DFT results

[PET-OMat-S (machine-learned potential)] NaLi6Sc (R-3m): volume = 22 Å3/atom
[PBE+D3] InGaSSe (P3m1, No. 156): computed widest gap in the density of states around EF = 0.597 eV, computed ε(lowest unoccupied) − ε(highest occupied) = 0.597 eV
[DFT (PBEsol)] TiPdSi2 (Pmc2_1, No. 26): formation energy per atom = -0.6 eV atom⁻¹
[DFT-LDA] InGaSe2 (P4/nbm) (remark: doubtful: it includes the strain energy of another functional's geometry): ΔE_mix vs. I4/mcm InSe and I4/mcm GaSe = 18.06 meV atom⁻¹
[DFT (PBE)] TiMo2 (010) (Fmmm, No. 69), 6.9 Å thick film: ⟨dNN⟩ = 2.688 angstrom, film thickness (nucleus to nucleus) = 4.589 angstrom, shortest interatomic contact = 2.650 angstrom
[DFT (PBEsol)] TiWO5 (100) (Pmn2_1, No. 31), 9.4 Å thick film: EA = 5.5 eV
[DFT (PBEsol)] MnCoSn2 (110) (Fm-3m, No. 225), 8.9 Å thick film (remark: not the ground state): DOS near EF (about ±0.2 eV) = 0.673 states/eV per atom, largest on-site spin moment = 3.509 Bohr magnetons
[PET-OMAD-S (machine-learned potential)] Hg5STe4 (Imm2): polycrystalline shear modulus in the Voigt-Reuss-Hill approximation = 12.58 GPa, Hill Young's modulus EH = 34.31 GPa, νH = 0.364, longitudinal wave velocity of the polycrystalline aggregate = 2.730 km/s, transverse sound velocity vt of the polycrystalline aggregate = 1.263 km/s, θD from elastic constants = 132.7 K
[SevenNet-l3i5+D3(BJ) (machine-learned potential)] Th2SeS5 (Pm, No. 6), 2D form, layer number N = 1: energy of cleavage = 0.3 J m-2
[optB88-vdW] TaMoS2Se2 (P3m1, No. 156), neutral Se-on-Mo antisite, 24-site supercell: DOS near EF (about ±0.4 eV) = 0.503 states/eV per atom
[DFT (PBE)] CuPt-ordered InAlP2 (R3m), (11-20) surface, 8.1 Å film: γ_surf = 0.7 J m-2
[DFT (PBEsol)] Zr3CN2 (I4/mmm), B substituting for N, 1 in 10: DOS near EF (about ±0.4 eV) = 0.255 states/eV per atom
[DFT-LDA] SiSn (100) (Imm2, No. 44), hydrogen-terminated film, 4.2 Å thick (remark: doubtful: it includes the strain energy of another functional's geometry): γ (relative to bulk and molecular H2) = 0.095 J m-2
[rev-vdW-DF2] NbPtSSe3 (P3m1, No. 156), neutral Se-on-S antisite, 24-site supercell: DOS near EF (about ±0.4 eV) = 0.444 states/eV per atom
[DFT-LDA] SrIr2 (Fd-3m, No. 227), neutral vacancy on the Ir sublattice, in the strontium-rich limit, using a cell of 24 atoms (remark: doubtful: it includes the strain energy of another functional's geometry): defect formation enthalpy ΔHf = 1.3 eV
[DFT (PBEsol)] L11 PtPd (R-3m): volume = 15 Å3/atom
[DFT (PBEsol)] Hg2ZnSTe2 (Imm2, No. 44): cell length a = 4.316 angstrom, unit-cell edge length b = 4.385 angstrom, lattice constant c = 18.40 angstrom
[WC] barium telluride, thin film exposing the (110) face, roughly 10 Å in thickness, outermost Ba sites occupied by Pb: EA = 4.5 eV
[r2SCAN meta-GGA] TiPt3, thin film exposing the (111) face, roughly 9 Å in thickness, outermost Pt sites occupied by Ir: DOS near EF (about ±0.2 eV) = 0.767 states/eV per atom
[PBE0@PBE] Cd2STe (11-20) (R3m, No. 160), 8.9 Å thick film: ionization potential (IP) = 6.4 eV
[DFT (PBEsol)] wolframite-type scandium tantalate, neutral Ta-on-Sc antisite, 24-site supercell: computed widest gap in the density of states around EF = 3.615 eV, computed ε(lowest unoccupied) − ε(highest occupied) = 0.000 eV
[DFT (PBE)] PbSn4SeTe4 (Fmm2, No. 42), Sb incorporated on the Te sublattice (site 2 of 4), sublattice concentration 1/12 (remark: doubtful): total spin magnetic moment of the cell = 0.378 Bohr magnetons, largest on-site spin moment = 0.074 Bohr magnetons
[DFT (PBE)] FeAg3 (Pm-3m) (remark: not the ground state; doubtful): enthalpy of mixing ΔH_mix with respect to pure Fm-3m silver and Fm-3m iron = 320.8 meV atom⁻¹
[r2SCAN meta-GGA] aluminum tantalate (010) (Pbcn, No. 60), 11.3 Å thick film: ionization potential (IP) = 7.4 eV
[HSEsol] Hf4Se3S5, 2D form: computed E_gap = 1.3 eV
[vdW-DF-cx] 2H-tantalum disulfide: volume = 19 Å3/atom; vs lab value: volume = 19.18 Å³/atom (diffraction)
[DFT-LDA] B3PN2 (Cmc2_1, No. 36): CBM effective mass = 0.39 m0
[SevenNet-l3i5 (machine-learned potential)] Al3Nb3N8 (Pm, No. 6): θD from elastic constants = 448.1 K
[PBE0@PBE] HfO2 (P42/nmc), (100) surface, 7.1 Å film: EA = 1.2 eV; vs lab value: HfO2 (phase not stated): electron affinity = 2.5 eV
[DFT (PBE)] WMo (Cmmm), (010) surface, 9.0 Å film: DOS near EF (about ±0.2 eV) = 0.831 states/eV per atom
[r2SCAN meta-GGA] Ti2SiGe (Pm, No. 6), As incorporated on the Si sublattice (site 1 of 4), sublattice concentration 1/8: DOS near EF (about ±0.4 eV) = 0.539 states/eV per atom
[DFT (PBEsol)] GdNiSi (100) (P4/nmm, No. 129), 10.1 Å thick film: ⟨dNN⟩ = 2.463 angstrom, film thickness (nucleus to nucleus) = 8.140 angstrom, shortest interatomic contact = 2.266 angstrom